First-principles data

wurtzite CdSe was studied in PBE+D4, where its cell volume per atom equals 29 Å^3/atom. When it is measured, the volume is 28.05 Å³/atom (diffraction).